Simulation summary

## Cs2ZnGeCl6 (Fm-3m, no. 225)
PET-OMAD-S (machine-learned potential) results
remark: without LO-TO splitting
ω_max(Γ): 266 cm-1

## Sn3SSe3Te2 (P3m1), on the lattice of Zr3SSe3Te2
rVV10 results
remark: without LO-TO splitting
ω_max(Γ): 278 cm-1

## Zr3C2 (P-3m1), +1.5% biaxial strain in the (11-20) plane
DFT-HSE06 results
remark: without LO-TO splitting
ω_max(Γ): 576 cm-1

## Y2Sc2AlN5 (R-3m, no. 166)
DFT-r2SCAN results
remark: without LO-TO splitting
ω_max(Γ): 668 cm-1

## Ba2AgAu4As3 (P-4m2), on the lattice of Ba2AgAu4Sb3
PET-OMAD-S (machine-learned potential) results
remark: without LO-TO splitting
ω_max(Γ): 143 cm-1

## TiRhP (P-62m, no. 189)
MACE-MPA-0 (machine-learned potential) results
remark: without LO-TO splitting
ω_max(Γ): 324 cm-1

## PbSnSSe (R-3m, no. 166), biaxially strained by -1% in the (0001) plane
PET-MAD-S 1.6 (machine-learned potential) results
remark: without LO-TO splitting
ω_max(Γ): 222 cm-1

## infinite-layer CaCuO2, +1.5% strain along the [110] axis, no transverse cell relaxation
DFT (LDA) results
remark: without LO-TO splitting
ω_max(Γ): 605 cm-1
experimental value: CaCuO2 (infinite-layer, P4/mmm): highest zone-centre phonon = 573 cm⁻¹ (film, 300 K, infrared reflectivity)

## TaPt6Sn (P4/mmm, no. 123)
DFT-r2SCAN results
remark: without LO-TO splitting
ω_max(Γ): 174 cm-1

## ordered Al0.8Ga0.2N (Immm, no. 71), -3.6% biaxial strain in (001), no Poisson relaxation
DFT-r2SCAN results
remark: without LO-TO splitting
ω_max(Γ): 850 cm-1

## MgSnO3 (P21/m), -2.4% uniaxial strain along [010], other dimensions held
DFT-PBEsol results
remark: without LO-TO splitting
ω_max(Γ): 714 cm-1

## HfSeH2 (R-3m), -3% biaxial strain in the (0001) plane
r2SCAN+D3(BJ) results
remark: without LO-TO splitting
ω_max(Γ): 1510 cm-1

## In4NP3 (Pmm2, no. 25)
PET-OMat-S (machine-learned potential) results
remark: without LO-TO splitting
ω_max(Γ): 458 cm-1

## Ba6PtAg (Amm2, no. 38)
DFT-PBEsol results
remark: without LO-TO splitting
ω_max(Γ): 97 cm-1

## Ga3AlPAs3 (P3m1), +2% biaxial strain in the (0001) plane
DFT-PBEsol results
remark: without LO-TO splitting
ω_max(Γ): 366 cm-1

## CaMg2Ag3 (P4/mmm, no. 123)
DFT-PBEsol results
remark: without LO-TO splitting
ω_max(Γ): 232 cm-1

## W2Cu (Fmmm, no. 69)
DFT-r2SCAN results
remark: without LO-TO splitting
ω_max(Γ): 224 cm-1

## Rh2PdAl (P4/mmm), on the lattice of Rh2CuAl
DFT-r2SCAN results
remark: without LO-TO splitting
ω_max(Γ): 323 cm-1

## HgSnF6 (R-3, no. 148)
DFT-PBEsol results
remark: without LO-TO splitting
ω_max(Γ): 567 cm-1

## Nb2TiMo (C2/m, no. 12)
PET-MAD-S 1.6 (machine-learned potential) results
remark: without LO-TO splitting
ω_max(Γ): 215 cm-1

## Zr3Zn (Pmmm)
DFT-PBEsol results
remark: without LO-TO splitting
ω_max(Γ): 198 cm-1

## ordered Ba0.5Ca0.5AgSn (Imm2, no. 44)
MACE-MPA-0 (machine-learned potential) results
remark: without LO-TO splitting
ω_max(Γ): 128 cm-1

## Zr4BN3 (Pm-3m, no. 221)
DFT (LDA) results
remark: without LO-TO splitting
ω_max(Γ): 586 cm-1

## ScIn2N3 (P-3m1)
DFT-PBEsol results
remark: without LO-TO splitting
ω_max(Γ): 586 cm-1